Ag2Cu3Ru4 in Imm2 by PBEsol => atomic volume 13.4 Å3/atom
Hf5NbC3 in P31m by HSE06 => atomic volume 16.1 Å3/atom
U2Pd2Sn in P4/mbm by PET-OMat-S (machine-learned potential) => atomic volume 22.3 Å3/atom
Pt2Ni3B2 in C2/m, at 3 GPa by r²SCAN => atomic volume 10.4 Å3/atom
S8O in Pca21, at 2 GPa by MACE-MPA-0+D3(BJ) (machine-learned potential) => atomic volume 21.8 Å3/atom; vs expt.: S8O (Pca21) at ambient pressure: volume 23.66 Å³/atom (diffraction)
NiCoZr2Si2 in C2/m, -0.75% strain applied along the [100] axis by HSE06 => atomic volume 14.5 Å3/atom
AlCu2BO4 in I-4 by SevenNet-l3i5 (machine-learned potential) => atomic volume 9.8 Å3/atom
Ta2WMoN4 in P3m1, at 2 GPa by LDA => atomic volume 10.0 Å3/atom
WTiS2Se2 in P-3m1, +0.5% equibiaxial strain in (0001) by rVV10 => atomic volume 20.7 Å3/atom
PtHf3S2Se6 in P2/m by r²SCAN+D3(BJ) => atomic volume 23.6 Å3/atom
Zn3Cd4MgS8 in P3m1, +0.8% strain applied along the [0001] axis by r²SCAN => atomic volume 22.9 Å3/atom
Pt4Fe2MoCu in P4/mmm, +1.5% equibiaxial strain in (001) by EAM (force field) => atomic volume 13.6 Å3/atom
Zr5N4 in R-3m, at 15 GPa by PET-OMat-S (machine-learned potential) => atomic volume 12.6 Å3/atom
K2RbAgCl4 in P2/m by r²SCAN => atomic volume 29.9 Å3/atom
ordered GaSe0.75S0.25 in Cm, Cm chemical order, 44% hetero-pairs by rVV10 => atomic volume 24.8 Å3/atom
PtPd7Co in Imm2, spins antiparallel between neighbouring (001) planes by PBEsol => atomic volume 14.2 Å3/atom